Computed values

formula	space group	case	method	calculated VBM–CBM gap [eV]	experiment
tetragonal Mo<sub>2</sub>SrBaO<sub>8</sub>	#82	-	LDA	3.82	Mo2SrBaO8 (alloy, I41/a): band gap 4.71 eV (nanostructure, UV-visible absorption)
cubic SnK<sub>2</sub>F<sub>6</sub>	#225	-	GGA-PBEsol	5.45	-
Nowotny–Juza ZnLiP	-	-2.25% uniaxial strain along [111], other dimensions held	GW (G₀W₀@PBE)	1.68	unstrained ZnLiP (F-43m): band gap 2.12 eV (95 K)
tetragonal SnSiO<sub>4</sub>	#82	-	mBJ	5.62	-
rhombohedral AlLiO<sub>2</sub>	#166	on the lattice of LiRhO2	GGA-PBE	3.76	-
GeSiC2	R3m	-3.6% biaxial strain in the (11-20) plane	HSE06@PBE	0.90	-
defect chalcopyrite Ga<sub>2</sub>CdS<sub>4</sub>	-	at 1.5 GPa	LDA	2.18	Ga2CdS4 (defect chalcopyrite, I-4) at ambient pressure: band gap 3.44 eV (298 K)
CaNi2Ge2	I4/mmm	-	PW91	0.00	-